r²SCAN predicts that Sc₂GaN₃ (space group Immm) (biaxial ε∥ = +2.4%, (001) plane) has a mean atomic volume of 11.3 Å³/atom.
PET-OMat-S (machine-learned potential) gives Ti2Nb3Fe (space group R-3m) a mean atomic volume of 17.3 Å³/atom.
PET-MAD-S 1.6 (machine-learned potential) gives Ba₂Al₃InSe₄Te₄ (space group Pm) a mean atomic volume of 33.6 Å³/atom.
PBEsol predicts that MgLaNi2Ga2 (space group C2/m) has a mean atomic volume of 17.6 Å³/atom.
PET-OMat-S (machine-learned potential) predicts that Ag₂Ni₂AsP (space group P4mm) has an incompressibility of 93 GPa.
r²SCAN predicts that ZnIr₂Sn₂ (space group P3̄m1) (in the MgIr₂Sn₂ lattice) has an average nearest-neighbor distance of 2.706 Å and an average nearest-neighbor distance at the 6-coordinate Zn site of 2.736 Å.
r²SCAN predicts that YSi2 (space group P6/mmm) (+1.6% uniaxial strain along [0001]) has a D(E) averaged from about 0.2 eV below to about 0.2 eV above EF of 0.551 states/eV per atom, an average vF of 7.369 10⁵ m/s and an axial stress under uniaxial loading (tensile positive) of 1.911 GPa.
HSE06 gives AlBiO3 (space group C2/m) (-1% biaxial strain in the (001) plane) a cell parameter a of 9.570 Å, a b-axis length of 3.851 Å, a c-axis lattice parameter of 6.636 Å, a volumetric mass density of 7.808 g/cc, an average nearest-neighbor distance of 1.927 Å and a minimum first-shell distance around O of 1.874 Å. Experiment gives unstrained AlBiO3 (perovskite, R3c) a density of 8.201 g/cm³ (from unit-cell volume).
r²SCAN gives Ga₂AlAsS₃ (space group Cm) a mean atomic volume of 22.5 Å³/atom.
WC gives Nb₄CN₃ (space group Cmm2) (remark: doubtful: it includes the strain energy of another functional's geometry) a formation enthalpy of -1.26 eV/atom.
PBEsol gives MgCN2 (space group R-3m) (+1% biaxial strain in the (0001) plane) a strain energy per atom of 1.000 meV atom⁻¹ and an average in-plane stress (tensile positive) of 1.678 GPa.
r²SCAN gives BaSrMgB₂S₆ (space group Cm) (biaxial ε∥ = +2%, (100) plane) a largest B–ligand distance in the first coordination shell of 1.838 Å and a strain component in the direction normal to (100) of -1.252 %.
HSE06 predicts that Li₂CdSnSe₄ (space group I4̄2m) has a formation enthalpy of -0.91 eV/atom.
PET-OMat-S (machine-learned potential) predicts that La₄IrZn₃ (space group P4/mmm) has a frequency of the lowest Γ-point optical mode (negative values denote imaginary frequencies) of 14.13 cm⁻¹.
LDA predicts that Cu₂ZnSnS₂Se₂ (space group Fmm2) has a mean atomic volume of 20.5 Å³/atom.
r2SCAN+rVV10 predicts that Mo₂CrS₂Se₄ (space group P3m1) (biaxial ε∥ = -2%, (0001) plane) (remark: not the ground state; doubtful) has a strain component in the direction normal to (0001) of 1.036 %.
HSE06 predicts that Ta₃VC₂ (space group Pm) (in the Ta₃NbC₂ lattice) has a D(E) averaged from about 0.2 eV below to about 0.2 eV above EF of 0.272 states/eV per atom.
r²SCAN predicts that Y3PdAg2 (space group P4/mmm) has a mean atomic volume of 23.0 Å³/atom.
r²SCAN gives Ga₃PAs₂ (space group P6₃mc) a cell parameter a of 3.942 Å, a c-axis lattice parameter of 19.52 Å, a volumetric mass density of 4.931 g/cc and an average nearest-neighbor distance of 2.406 Å.
r²SCAN gives AuNiTe₂ (space group R3̄m) a formation enthalpy of -0.05 eV/atom.
HSE06 predicts that germanium disulfide (GeS₂) (space group P4₁2₁2) has a formation enthalpy of -0.32 eV/atom. Experiment gives GeS2 (P21/c) a formation enthalpy of -125 kJ/mol, or -0.431 eV per atom (at 298 K, by fluorine bomb calorimetry).
HSE06 predicts that cobalt monoboride (CoB) (space group P6̄m2) (in the RuB lattice) has a calculated bandgap energy of 0.00 eV. As measured, unstrained CoB (Pnma) has a band gap of 0 eV (a metal, no gap).
HSE06+BSE predicts that Al₂Se₂ClBr (space group Cm) has a binding energy of the lowest zero-momentum exciton of 1.051 eV and a refractive index at 589 nm including excitonic effects of 2.092.
TPSS predicts that Ba2PtO4 (space group Cmmm) has a calculated bandgap energy of 0.62 eV.